Q: What does DFT (PBEsol) give for TiIrRhPt (Pmmm, #47)?
A: The mean atomic volume is 14.1 Å^3/atom.

Q: What does DFT (PBEsol) give for zinc-blende ScN (F-43m)?
A: The mean atomic volume is 14.2 Å^3/atom.
When ScN (Fm-3m) is measured, the volume is 10.94 Å³/atom (diffraction).

Q: What does HSE06 hybrid DFT give for HgZn3Te4 (R3m)?
A: The mean atomic volume is 30.5 Å^3/atom.

Task: estimate the DFT (PBEsol) result for MgLa₂SiO₆ (I4/m, #87) ((001) biaxial strain, ε = -1.2%).
Answer: mean atomic volume 10.8 Å^3/atom

Q: What does PET-OMat-S (machine-learned potential) give for rock-salt zirconium mononitride (Fm3̄m, #225) (+1.2% [001] uniaxial strain)?
A: The mean atomic volume is 12.2 Å^3/atom.
As measured, unstrained ZrN (Fm-3m) has a volume of 11.99 Å³/atom (diffraction).

Q: What does r2SCAN meta-GGA give for HgZn3STe3 (P3m1) (+0.8% biaxial strain in the (10-10) plane)?
A: The mean atomic volume is 28.1 Å^3/atom.

Q: What does PET-MAD-S 1.6 (machine-learned potential) give for Hf₂TaN₂ (R3m, #160)?
A: The mean atomic volume is 13.3 Å^3/atom.

Task: estimate the HSE03 result for W2CSi (Imm2).
Answer: mean atomic volume 12.6 Å^3/atom

Task: estimate the HISS result for TaNb₃Ni₂ (Amm2, #38) ((100) biaxial strain, ε = -2.4%).
Answer: mean atomic volume 15.1 Å^3/atom

Q: What does PET-MAD-S 1.6 (machine-learned potential) give for BaSnN2 (P4/nmm)?
A: The mean atomic volume is 17.7 Å^3/atom.

Task: estimate the N12 result for BaSrAg₂P₂ (P3̄m1, #164) ((0001) biaxial strain, ε = -3.6%).
Answer: mean atomic volume 22.6 Å^3/atom

Task: estimate the PET-MAD-S 1.6 (machine-learned potential) result for zinc-blende cadmium(II) selenide ((110) biaxial strain, ε = +1%).
Answer: mean atomic volume 29.1 Å^3/atom
In the lab, unstrained CdSe (P63mc) shows a volume of 28.05 Å³/atom (diffraction).

Q: What does HISS give for Li₃UO₄ (I4/mmm, #139) (+3% [100] uniaxial strain)?
A: The mean atomic volume is 10.5 Å^3/atom.

Task: estimate the PET-OMat-S (machine-learned potential) result for Zr₂VAl₃ (R3̄m, #166).
Answer: mean atomic volume 17.8 Å^3/atom

Q: What does r2SCAN meta-GGA give for LiAuF₄ (lithium tetrafluoroaurate) (I4/mcm, #140)?
A: The mean atomic volume is 12.3 Å^3/atom.
In experiments on LiAuF4 (C2/c), the volume is 12.22 Å³/atom (diffraction).

Q: What does DFT-LDA give for YCr₂Ga₂C (P4/mmm, #123)?
A: The mean atomic volume is 13.7 Å^3/atom.